Q: What does DFT (r2SCAN) give for Ta3Nb3Ir22 (space group R3)?
A: The bulk elastic modulus is 347 GPa.

Task: estimate the DFT (r2SCAN) result for AsCdTl (space group R3̄m).
Answer: bulk elastic modulus 25 GPa

Experimentally, O2V (P21/c) has a bulk modulus of 194 GPa (monoclinic M1, single crystal, 300 K, single-crystal XRD equation of state).
Task: estimate the r2SCAN+U result for O₂V (space group P2₁/c).
Answer: bulk elastic modulus 160 GPa

Q: What does DFT (r2SCAN) give for Ba₃N₆Ti₂V (space group P4/nmm)?
A: The bulk elastic modulus is 108 GPa.

As measured, CsF (Fm-3m) has a bulk modulus of 25 GPa.
Task: estimate the DFT (r2SCAN) result for rocksalt CsF.
Answer: bulk elastic modulus 26 GPa

Task: estimate the r2SCAN+rVV10 result for AsBiGa₂Sr (space group Pm).
Answer: bulk elastic modulus 45 GPa

Q: What does r2SCAN+U give for O₆Ru₂W (space group P4₂/mnm)?
A: The bulk elastic modulus is 264 GPa.

Q: What does DFT (r2SCAN) give for Cd₃Fe₄Ga₄MnS₁₆ (space group P1)?
A: The bulk elastic modulus is 39 GPa.

Task: estimate the DFT (r2SCAN) result for SnPO3Cl3 (space group P-1).
Answer: bulk elastic modulus 5 GPa

Q: What does DFT (r2SCAN) give for GaO₄Ta (space group I4₁/a)?
A: The bulk elastic modulus is 251 GPa.

Task: estimate the DFT (r2SCAN) result for Hf₃Ni₂O₄Si₂ (space group I4/mmm).
Answer: bulk elastic modulus 196 GPa

Task: estimate the DFT-PBEsol result for Fe₂H₂HfMgSi₂ (space group P4mm).
Answer: bulk elastic modulus 138 GPa

Task: estimate the DFT (r2SCAN) result for CdCN2 (space group R-3m).
Answer: bulk elastic modulus 99 GPa

Q: What does DFT (r2SCAN) give for Cd₃IrO₆ (space group R3̄)?
A: The bulk elastic modulus is 128 GPa.

In experiments on BeS (F-43m), the bulk modulus is 105 GPa.
Task: estimate the DFT (r2SCAN) result for BeS (space group P6₃mc).
Answer: bulk elastic modulus 97 GPa

Q: What does r2SCAN+U give for Cu5I2O12 (space group C2/m)?
A: The bulk elastic modulus is 51 GPa.

Q: What does DFT-PBEsol give for BMnRe₂ (space group Cmcm)?
A: The bulk elastic modulus is 317 GPa.

Task: estimate the DFT (r2SCAN) result for BHoIr₃ (space group Pm3̄m).
Answer: bulk elastic modulus 242 GPa

Task: estimate the DFT (r2SCAN) result for ScNb3B8 (space group P6/mmm).
Answer: bulk elastic modulus 273 GPa

Task: estimate the r2SCAN+U result for BiFe4SbO9 (space group Pmc21).
Answer: bulk elastic modulus 90 GPa

When BaO (Fm-3m) is measured, the bulk modulus is 66.2 GPa (halite, isothermal).
Task: estimate the DFT (r2SCAN) result for rocksalt BaO (space group Fm3̄m).
Answer: bulk elastic modulus 76 GPa

Q: What does r2SCAN+U give for CoNa₃O₄ (space group Pmn2₁)?
A: The bulk elastic modulus is 44 GPa.

Q: What does DFT (r2SCAN) give for HfZn3 (space group I4/mmm)?
A: The bulk elastic modulus is 113 GPa.

Q: What does DFT (r2SCAN) give for KAl5P4Te2 (space group I-4m2)?
A: The bulk elastic modulus is 56 GPa.

Q: What does DFT (r2SCAN) give for Fe₂Mn₃Ni₄O₁₆Si₃ (space group R3m)?
A: The bulk elastic modulus is 200 GPa.

Task: estimate the DFT (r2SCAN) result for AlRu₄Si₃ (space group I4/mmm).
Answer: bulk elastic modulus 269 GPa

Q: What does DFT (r2SCAN) give for Ca9Nb7O24 (space group P-1)?
A: The bulk elastic modulus is 164 GPa.

Task: estimate the r2SCAN+U result for K2Fe2O3 (space group P21/c).
Answer: bulk elastic modulus 73 GPa

Task: estimate the DFT (r2SCAN) result for FeThN2 (space group P4/mmm).
Answer: bulk elastic modulus 193 GPa

Q: What does DFT (r2SCAN) give for Li2CdGe (space group F-43m)?
A: The bulk elastic modulus is 49 GPa.

Task: estimate the DFT (r2SCAN) result for Cs₂NiO₃ (space group Pbcm).
Answer: bulk elastic modulus 10 GPa

Task: estimate the DFT-PBEsol result for B₅Mn₂ (space group C2/m).
Answer: bulk elastic modulus 295 GPa